First-principles data

Crystal & Space group & Case & Method & Remark & Atomic volume [Å^3/atom] & observed \\
\hline
Nb$_{2}$PdTe$_{6}$ & C2/m & -4.5% uniaxial strain parallel to [010] & r2SCAN+rVV10 & - & 27 & - \\
Au4Ga3Bi3 & P3m1 & -1% biaxial strain in the (0001) plane & HSE06 & - & 23 & - \\
Cu$_{2}$GeS$_{3}$ & Cm & atomic ordering with Cm symmetry & PET-MAD-S 1.6 (machine-learned potential) & - & 18 & - \\
Ga$_{5}$In$_{2}$P$_{6}$Sb & R3m & +1.5% equibiaxial strain in (0001) & r²SCAN & - & 23 & - \\
Al$_{4}$Cu$_{3}$Ir & Cmmm & - & PBEsol & - & 13 & - \\
InZnCe & P6$_{3}$/mmc & +1.5% equibiaxial strain in (11$\bar{2}$0) & PBEsol & - & 23 & - \\
MgAsP & Pna21 & - & HSE06 & - & 25 & - \\
Ge6STe5 & C2/m & - & PBEsol & - & 24 & - \\
Ca$_{5}$P$_{8}$ & C2/m & +2% equibiaxial strain in (001) & r²SCAN & - & 23 & - \\
SnAgRhHf & F$\bar{4}$3m & - & r²SCAN & - & 18 & - \\
CoPt3 & Pm-3m & -0.5% uniaxial strain along [001] & PET-OMat-S (machine-learned potential) & - & 15 & unstrained CoPt3 (Pm-3m): volume = 14.06 Å³/atom (diffraction) \\
ZnFeMnMo & F$\bar{4}$3m & -3% equibiaxial strain in (001) & MS2 & doubtful & 13 & - \\
α-Ta$_{2}$C & - & - & AM05 & - & 14 & volume = 13.77 Å³/atom (293 K, diffraction) \\
PtU & Cmcm & +2.4% equibiaxial strain in (001) & PBEsol & doubtful: a label or description may not fit the structure that was computed & 20 & unstrained PtU (Cmcm): volume = 21.93 Å³/atom (diffraction) \\
CoMo & Pm$\bar{3}$m & - & PBEsol & not the ground state & 13 & - \\
Ti6O & P-31m & - & GFN1-xTB (tight binding) & - & 16 & volume = 15.43 Å³/atom (diffraction) \\